Calculated properties

Experimentally, bulk KBiS2 (R-3m) has a band gap of 1.55 eV (powder, diffuse reflectance). At the PBE0@PBE level, the (11-20) surface of KBiS2 in R-3m (8.2 Å film) shows a calculated band gap Eg of 3.42 eV.